Simulation summary

1. trigonal KAlMo₂O₈ in P3̄m1, no. 164: optB88-vdW calculated minimum direct band gap 3.685 eV
2. trigonal Al₃PAsSb in P3m1, no. 156: B3LYP calculated minimum direct band gap 1.931 eV
3. tetragonal ordered Sn₀.₅Ge₀.₂₅Si₀.₂₅O₂ in I4̄, no. 82: DFT-HSE06 calculated minimum direct band gap 3.423 eV
4. rhombohedral ordered Si₀.₅Ge₀.₅ in R3̄m, no. 166: DFT-HSE06 calculated minimum direct band gap 1.080 eV
5. sulvanite-type Cu₃TaS₄ in P4̄3m, no. 215: DFT-PBE calculated minimum direct band gap 2.340 eV
6. orthorhombic AsCl₃ in P2₁2₁2₁, no. 19, -1% axial strain in the [001] direction: r2SCAN+D3(BJ) calculated minimum direct band gap 4.510 eV
7. cubic Pb2ScNbO6 in Fm-3m: DFT-PBEsol calculated minimum direct band gap 2.518 eV; vs experiment: Pb2ScNbO6 (alloy, Pm-3m): band gap 3.2 eV (optical absorption edge)
8. lanarkite-type Pb₂MoO₅: DFT (LDA) calculated minimum direct band gap 2.664 eV